Compound	Space group	Case	Method	Remark	Result	experiment
O4 P1 Sb1	Cmmm	-	PBEsol	-	volume per atom 11 A^3/atom	-
Ba3 Ni1 O7 Ru1	I4mm	-	PBE+U	-	unit-cell edge length a 3.972 Å; unit cell dimension c 22.65 Å	-
Sn2Ti2SSe7	P3m1	-	HSEsol	doubtful: the step to a band edge, which was taken from another method's bands, may not hold here	computed band-gap energy 0.5 eV	-
EuGeN2	P3m1	-	PET-OMat-S (machine-learned potential)	-	lowest ω_opt(Γ) (< 0 if imaginary) 93.79 1/cm	-
Co1 Fe2 Ni1	P4/mmm	(001) plane strained biaxially by +1%	PBE	-	DOS within ~0.2 eV of E_F 1.188 states/eV per atom; near-E_F spin polarization -73.18 %; maximum local spin moment 2.814 μ_B; strain energy 0.846 meV per atom; average in-plane stress (tensile positive) 1.042 GPa	-
Bi2SSeTe	R3m	+0.5% biaxial strain in the (0001) plane	PBE+D3(BJ)	-	strain energy 0.353 meV per atom; average in-plane stress (tensile positive) 0.399 GPa	-
Al1 Cu1 O2	I4mm	pressure: 8 GPa	r2SCAN+D3(BJ)	-	volume per atom 11 A^3/atom	Al1 Cu1 O2 (R-3m) at ambient pressure: volume 10.04 Å³/atom (diffraction)
4H-SnS2	P6_3mc	-	PBE+D3(BJ)	-	unit-cell edge length a 3.666 Å; unit cell dimension c 11.64 Å; calculated density 4.483 g/cc; mean nearest-neighbor separation 2.582 Å	a = 3.65, c = 11.8 Å (berndtite-4H); SnS2 (hexagonal, P-3m1): density 4.5 g/cm³
As2 Ga6 P3 Sb1	Cm	(010) plane strained biaxially by +1%	BLYP+D3	-	strain energy 2.083 meV per atom; average in-plane stress (tensile positive) 1.365 GPa	-
Co2 Ni1 Si6	P-3m1	(0001) plane strained biaxially by -2.4%	GFN1-xTB (tight binding)	without LO-TO splitting	highest optical phonon frequency at Γ 389 1/cm	-
Cu1 Ir2	P4/mmm	-	r²SCAN	-	DOS within ~0.2 eV of E_F 1.247 states/eV per atom	-
ordered Sn0.2Ge0.8Te	I4/mmm	pressure: 6 GPa	PBE	-	unit-cell edge length a 4.173 Å; unit cell dimension c 29.43 Å; calculated density 6.786 g/cc; mean nearest-neighbor separation 2.900 Å; minimum first-shell coordination distance d_min of Te 2.876 Å; maximum first-shell Te–neighbour separation r_max 3.042 Å	-